PET-OMat-S (machine-learned potential) run on CdCu2 (space group I4/mmm) finished: ΔHf = 0.06 eV atom⁻¹ [experimental value: CdCu2 (MgZn2 type (C14), P63/mmc): formation enthalpy = -6.4 kJ/mol (298 K)]
r2SCAN run on Ta2WN3 (tantalum tungsten nitride) (space group R32) finished: ΔHf = -0.95 eV atom⁻¹
r2SCAN run on TiLi4CO6 (space group C2) finished: ΔHf = -2.34 eV atom⁻¹
rVV10 run on MoReS4 (molybdenum rhenium sulfide) (space group P-3m1) (remark: doubtful: it includes the strain energy of another functional's geometry) finished: ΔHf = -0.63 eV atom⁻¹
PET-OMat-S (machine-learned potential) run on SiGe5P8 (space group Pm) finished: ΔHf = 0.19 eV atom⁻¹
LDA run on BAl2N3 (space group P3m1) finished: ΔHf = -1.43 eV atom⁻¹
r2SCAN run on NiZrO3 (nickel zirconium oxide) (space group R3c) finished: ΔHf = -2.69 eV atom⁻¹
r2SCAN run on Si5GeN8 (space group Pm) (remark: doubtful) finished: ΔHf = -1.13 eV atom⁻¹
rev-vdW-DF2 run on Ge2SSe (space group Pmn21) finished: ΔHf = -0.31 eV atom⁻¹
PBE run on Re2S3Se (space group P3m1) (remark: doubtful: it includes the strain energy of another functional's geometry) finished: ΔHf = -0.24 eV atom⁻¹
MACE-MPA-0 (machine-learned potential) run on HfTiNb2O8 (hafnium titanium niobium oxide) (space group I-42m) finished: ΔHf = -2.95 eV atom⁻¹
PBE+D3(BJ) run on Ga2Tl2S3Se (space group P3m1) finished: ΔHf = -0.37 eV atom⁻¹
r2SCAN run on IrPt2PdSi4 (iridium platinum palladium silicide) (space group Pm) finished: ΔHf = -0.70 eV atom⁻¹
PET-OMat-S (machine-learned potential) run on PdCoGeSi (space group Pm) finished: ΔHf = -0.42 eV atom⁻¹
PBE run on Ca2In2O5 (calcium indium oxide) (space group Ima2) finished: ΔHf = -2.13 eV atom⁻¹
r2SCAN run on copper monotelluride (CuTe) (space group P6_3/mmc) finished: ΔHf = -0.07 eV atom⁻¹ [experimental value: CuTe (Pmmn): formation enthalpy = -23.19 kJ/mol (powder, 298 K, high-speed emf)]
PBE run on Sc3AlGaN5 (scandium aluminum gallium nitride) (space group Cm) (remark: doubtful: it includes the strain energy of another functional's geometry) finished: ΔHf = -1.53 eV atom⁻¹
MACE-MPA-0 (machine-learned potential) run on GeSnO3 (space group Amm2) finished: ΔHf = -1.39 eV atom⁻¹
r2SCAN run on Y3In2Al3N8 (yttrium indium aluminum nitride) (space group Cm) (remark: doubtful: it includes the strain energy of another functional's geometry) finished: ΔHf = -1.08 eV atom⁻¹
PBEsol run on MoAu7 intermetallic (space group Fm-3m) finished: ΔHf = 0.25 eV atom⁻¹
PBE+D4 run on CaHg5 intermetallic (space group F-43m) finished: ΔHf = -0.15 eV atom⁻¹
SevenNet-0 (machine-learned potential) run on Ta2O5 (space group C2/m) (remark: doubtful: it relaxed to a cell whose proportions differ from the given one's by over 8%) finished: ΔHf = -2.78 eV atom⁻¹ [experimental value: Ta2O5 (phase not stated): formation enthalpy = -2050 kJ/mol (293 K)]
LAK run on PdLa2SiO6 (space group P4/mmm) (remark: doubtful: it includes the strain energy of another functional's geometry) finished: ΔHf = -2.68 eV atom⁻¹
LDA run on Pb2MgMoO6 (lead magnesium molybdenum oxide) (space group I4/m) (remark: doubtful: it includes the strain energy of another functional's geometry) finished: ΔHf = -2.10 eV atom⁻¹
PBE+D4 run on AuMg3 intermetallic (space group P6_3/mmc) (remark: doubtful: it includes the strain energy of another functional's geometry) finished: ΔHf = -0.28 eV atom⁻¹
r2SCAN run on ZnPbO2 (zinc lead oxide) (space group P4mm) finished: ΔHf = -1.22 eV atom⁻¹
PET-MAD-S 1.6 (machine-learned potential) run on bismuth tellurochloride (BiTeCl), freestanding sheet finished: ΔHf = -0.52 eV atom⁻¹
AM05 run on Ba10As5ClBr4 (space group R-3m) (remark: doubtful: it includes the strain energy of another functional's geometry) finished: ΔHf = -1.79 eV atom⁻¹
LDA run on NiCoGeSi (space group Pm) (remark: doubtful: it includes the strain energy of another functional's geometry) finished: ΔHf = -0.49 eV atom⁻¹
LDA run on Al3TeSeS, freestanding sheet finished: ΔHf = -0.60 eV atom⁻¹
MACE-MPA-0 (machine-learned potential) run on B1 gallium phosphide finished: ΔHf = -0.08 eV atom⁻¹ [experimental value: GaP (zincblende, F-43m): formation enthalpy = -102.5 kJ/mol, or -0.5312 eV/atom (300 K)]
LAK run on BaSrZr2O6 (barium strontium zirconium oxide) (space group Fm-3m) (remark: doubtful: it includes the strain energy of another functional's geometry) finished: ΔHf = -3.63 eV atom⁻¹